silver ferrite (I4̄2d) was studied in r2SCAN+U, where its volume equals 14 Å³ per atom. Experimentally, AgFeO2 (R-3m) has a volume of 12.39 Å³/atom (diffraction). Cs₃Tl₂Cl₅ (Cmmm) was studied in r2SCAN+rVV10, where its net moment equals 0.0 μB per atom. soluble anhydrite (calcium sulphate) (P6₂22) was studied in DFT (r2SCAN), where its density equals 2.55 g/cm³, its energy above competing phases equals 13 meV/atom and its cohesive energy equals 5.11 eV/atom. As measured, it has a density of 2.61 g/cm³ (γ). As measured, CaSO4 (Cmcm) has a cohesive energy of 2887.8 kJ/mol (298.15 K, enthalpy of atomisation at 298 K). Y₄FeGa₁₂ (Im3̄m) was studied in DFT-PBE, where its volume equals 19 Å³ per atom. Experimentally, it has a volume of 18.48 Å³/atom (298 K, diffraction). Within r2SCAN+rVV10, FeIn₂O₄(OH) (P3m1) is found to have an energy of formation of -1.7 eV per atom. Within DFT (r2SCAN), LuBiB2O6 (P21/c) is found to have a density of 7.51 g/cm³, an energy above competing phases of 135 meV/atom and a cohesive energy of 6.13 eV/atom. Within r2SCAN+rVV10, cesium lead trichloride (I4/mcm) is found to have a calculated least direct gap of 2.55 eV. Ti₃O₂F₅ (Immm) was studied in DFT (r2SCAN), where its largest atomic moment equals 0.46 μB, its magnetisation equals 0.00 T, its size of the spin polarisation at Fermi level equals 0.0 % and its lead of parallel spins over the best other order equals -5 meV per magnetic atom.